r²SCAN+rVV10 gives monoclinic La2I3Cl3 [Cm] a K_0 of 26 GPa.
DFT-r2SCAN gives monoclinic TiZr2N2 [C2/m] a K_0 of 203 GPa.
DFT-r2SCAN predicts that triclinic Mo2La2O9 [P1] has a K_0 of 85 GPa.
r²SCAN+rVV10 gives triclinic CuC3N7H4 [P-1] a K_0 of 19 GPa.
r²SCAN+rVV10 predicts that Mg4NiRh [I422] has a K_0 of 71 GPa.
DFT-r2SCAN predicts that trigonal Ni8PbTl7Na8F48 [P3] has a K_0 of 42 GPa.
In experiments on GaCuO2 (R-3m), the bulk modulus is 202 GPa (delafossite, powder). DFT-r2SCAN predicts that delafossite GaCuO2 [R-3m] has a K_0 of 175 GPa.
DFT-r2SCAN gives LuBiO4 [P2/c] a K_0 of 148 GPa.
r²SCAN+rVV10 predicts that monoclinic Bi3AsTe3 [P2_1/m] has a K_0 of 29 GPa.
DFT-r2SCAN predicts that cubic TaThN3 [Pm-3m] has a K_0 of 259 GPa.
r²SCAN+rVV10 gives trirutile WTaLiO6 a K_0 of 128 GPa.
DFT-r2SCAN gives hexagonal Pd6TiHf [P6_3/mmc] a K_0 of 196 GPa.
r²SCAN+U predicts that orthorhombic BeCu7Sr8F32 [Immm] has a K_0 of 75 GPa.
r²SCAN+rVV10 gives Cd4ZnS5 [I-4m2] a K_0 of 66 GPa.
DFT-r2SCAN gives FeCo3 [Fm-3m] a K_0 of 204 GPa.
r²SCAN+rVV10 gives monoclinic Sb3O4F [P2_1/c] a K_0 of 29 GPa.
DFT-r2SCAN gives Sc5TaN6 [C2/m] a K_0 of 235 GPa.
DFT-PBEsol gives tetragonal Cd2SeS [P-4m2] a K_0 of 56 GPa.
r²SCAN+rVV10 predicts that monoclinic P4O3S6 [P2_1/m] has a K_0 of 12 GPa.
DFT-r2SCAN predicts that Tl2Pt2O7 [Fd-3m] has a K_0 of 199 GPa.
r²SCAN+rVV10 gives monoclinic Bi2W3O16Te2 [C2/c] a K_0 of 70 GPa.
DFT-r2SCAN predicts that orthorhombic Ga2Sm5Te2 [Cmce] has a K_0 of 61 GPa.
r²SCAN+rVV10 gives orthorhombic ZnY4Te3 [Cmcm] a K_0 of 64 GPa.
r²SCAN+rVV10 predicts that SrCdGeS4 [Ama2] has a K_0 of 42 GPa.